Mo4STe7 (space group Pm), sheet, 1 layer
functional: PBE+D3(BJ)
remark: doubtful
work function φ: 4.37 eV

MoPt (space group P-6m2), neutral Mo-on-Pt antisite, under -1% of biaxial strain in the (0001) plane, 36-atom cell
functional: PBE
density of electronic states g(E) within roughly 0.4 eV on either side of the Fermi level: 0.792 states/eV per atom

(11-20) hexagonal tungsten nitride WN2 surface (space group P-6m2, no. 187), d_slab = 4.3 Å
functional: HSEsol
calculated bandgap energy: 0.00 eV

tetragonal ordered NaCl0.2Br0.8 (space group I4/mmm, no. 139)
functional: HSE06
calculated minimum direct band gap: 5.386 eV

3R-MoSe2
functional: PBE+D3(BJ)
conduction-band effective mass: 0.57 mₑ
expt.: MoSe2 (P63/mmc): electron mass = 0.8 m_e (monolayer)

NbFeCo3Cu3 (space group P-4m2), Zn substituting for Co (next to 4 Co, 4 Cu and 4 Nb), 16.7% Zn
functional: PBEsol
density of electronic states g(E) within roughly 0.4 eV on either side of the Fermi level: 0.884 states/eV per atom
degree of spin polarisation around E_F: -29.69 %
total magnetic moment per cell: 7.881 μB
highest spin magnetic moment among all atomic sites: 2.717 μB

cubic niobium indium nitride NbIn3N4 (space group Pm-3m, no. 221), neutral nitrogen vacancy (V_N) (next to 6 In), supercell size: 32 atoms, reference: pure elements
functional: PBEsol
defect formation energy: -0.34 eV

hexagonal close-packed Pb
functional: PET-OMAD-S (machine-learned potential)
volume: 30.0 Å³ per atom
expt.: volume = 29.31 Å³/atom (diffraction)

cubic CuGaAl intermetallic (space group F-43m, no. 216)
functional: PET-OMat-S (machine-learned potential)
remark: without LO-TO splitting
highest Γ-point phonon frequency: 249 cm-1

(110) B2 IK surface, d_slab = 15.4 Å
functional: PBE
conduction band minimum below the vacuum level: 1.98 eV
expt.: IK (Fm-3m): electron affinity = 1.1 eV

ScAlN2 (space group P4/mmm), (110) surface, 4.3 Å film
functional: HSEsol
calculated bandgap energy: 2.08 eV

(001) monoclinic GeN4Si2 surface (space group P2_1/m, no. 11), d_slab = 13.6 Å
functional: PBE
conduction band minimum below the vacuum level: 4.41 eV

monoclinic cobalt nickel tin sulfide CoNi2Sn2S2 (space group C2/m, no. 12)
functional: PET-OMat-S (machine-learned potential)
arithmetic mean of the Voigt and Reuss shear moduli: 38.35 GPa
E_Hill: 99.01 GPa
largest normal-mode wavenumber at the simulation cell's Brillouin-zone center: 387.8 cm-1
Ni3Sn2S2–Co3Sn2S2 mixing energy (R-3m endmembers as reference): 16.43 meV/atom
ν_VRH: 0.291
aggregate compressional wave velocity V_P: 4.328 km s⁻¹

orthorhombic C3Ge2Sn (space group Imm2, no. 44)
functional: PBEsol
ΔE_f: 0.53 eV/atom

(110) zinc-blende Si0.5Ge0.5 surface (space group F-43m, no. 216), 4.0 Å slab, dangling bonds saturated with H
functional: RPBE
ionization energy: 5.02 eV

(10-10) hexagonal close-packed La surface, d_slab = 12.7 Å
functional: LDA
remark: doubtful: it includes the strain energy of another functional's geometry
surface energy: 0.90 J/m2